[revPBE] monoclinic Hf2ZrS4Te2 [C2/m, no. 12], 2D form, N = 2 layers: EA = 4.94 eV
[DFT (r2SCAN)] monoclinic ZnWO4, (010) facet, 11.4 Å slab: specific surface energy = 0.49 J/m²
[DFT (LDA)] alpha-MoSi2 [I4/mmm, no. 139], (001) facet, 11.8 Å slab (remark: doubtful: it includes the strain energy of another functional's geometry): specific surface energy = 2.62 J/m²
[DFT-PBEsol] tetragonal CaMnSn [P4/nmm, no. 129], (100) facet, 6.7 Å slab (remark: not the ground state): specific surface energy = 0.96 J/m²
[HSE06@PBE] orthorhombic ordered GaP0.5As0.5 [Pmn2_1, no. 31], (100) facet, 4.0 Å slab: IP = 6.09 eV
[MACE-MPA-0+D3(BJ) (machine-learned potential)] tetragonal ordered RbBr0.5I0.5 [P4/mmm, no. 123], Se-for-I substitution (SeI), site fraction 1/8: substitution energy E_sub = 1.98 eV
[DFT-PBEsol] orthorhombic Sc5In2N7 [Immm, no. 71], Sn-for-In substitution (SnIn), site fraction 1/4: a = 3.202 Å, unit cell dimension b = 4.532 Å, unit-cell edge length c = 22.30 Å, avg. dopant–NN distance (6 neighbors) = 2.231 Å, relative change in volume per atom = -0.398 %
[DFT-PBEsol] monoclinic ScInAl4N6 [Cm, no. 8]: calculated largest gap near E_F = 2.843 eV, calculated energy of the lowest unoccupied state relative to the highest occupied state = 2.843 eV
[DFT-PBEsol] tetragonal Sr2TiMnO6 [P4/mmm, no. 123]: a = 5.410 Å, unit-cell edge length c = 3.859 Å, crystal density = 5.500 g/cm^3, mean nearest-neighbour distance = 2.060 Å, mean nearest-neighbour (NN) distance of strontium for a coordination number of 12 = 2.713 Å
[DFT (r2SCAN)] cubic AuIn2 [Fm-3m, no. 225], Ag-for-Au substitution (AgAu), site fraction 1/8: substitution energy E_sub = 0.79 eV
[PBE+D3] orthorhombic ordered Mg0.5Cd0.5F2 [Cmmm, no. 65], neutral Mg monovacancy (VMg), biaxial ε_∥ = +1.5% on (010) ≡ {110}_tet, 24 atoms/cell, μ_i from the pure elements (remark: doubtful: it includes the strain energy of another functional's geometry): E_form = 12.57 eV
[HSE06@PBE] SrCl2 [Pnnm]: calculated band-gap energy = 6.64 eV [measured: SrCl2 (Fm-3m): band gap = 7.5 eV (Cl K and L2)]
[DFT (r2SCAN)] tetragonal Zr2Fe [I4/mcm, no. 140], neutral interstitial H (H_i), 24-atom host supercell: largest displacement magnitude among host-lattice atoms = 0.040 Å
[rev-vdW-DF2] 2H-TaS2 (remark: doubtful): density of states N(E) averaged over approximately E_F ± 0.4 eV = 0.612 states/eV per atom
[rev-vdW-DF2] monoclinic NiAl3 [C2/m, no. 12], (010) facet, 5.6 Å slab: WF = 4.59 eV
[DFT-PBEsol] tetragonal PbZnO2 [P4/nmm, no. 129], ε_biaxial = +2%, strain plane (001) in the ordered-cell basis: a = 4.060 Å, unit-cell edge length c = 8.738 Å
[revPBE] orthorhombic Na2MnCl4 [Pbam, no. 55], (010) facet, 11.7 Å slab: EA = 3.07 eV
[MACE-MPA-0 (machine-learned potential)] monoclinic YScSi2O7 [C2, no. 5], neutral O monovacancy (VO) (site 3 of 4), 33-atom host supercell, chemical potentials taken from the elemental phases: E_form = 5.97 eV
[DFT (r2SCAN)] WMoSi4, (100) film, about 8 Å thick ({001} on the underlying tetragonal axes): WF = 4.60 eV
[WC] orthorhombic WMo2 [Fmmm, no. 69], (100) facet, 6.3 Å slab: density of states N(E) averaged over approximately E_F ± 0.2 eV = 1.186 states/eV per atom
[rVV10] WCoIr [Imma] (remark: doubtful: it includes the strain energy of another functional's geometry): energy of mixing ΔE_mix (reference states: WCo2 and WIr2, both in space group Fd-3m) = -95.80 meV atom⁻¹
[revPBE] WSeTe, neutral Se monovacancy (VSe) in a sheet, 36-atom host supercell, chemical potentials taken from the elemental phases (remark: doubtful: it includes the strain energy of another functional's geometry): E_form = 2.58 eV
[PW91] monoclinic InSn [C2/m, no. 12], (010) facet, 10.1 Å slab: density of states N(E) averaged over approximately E_F ± 0.2 eV = 0.522 states/eV per atom
[DFT-PBE] monoclinic LiCoF4 [P2_1/c, no. 14] (remark: not the ground state): E_form = -2.16 eV per atom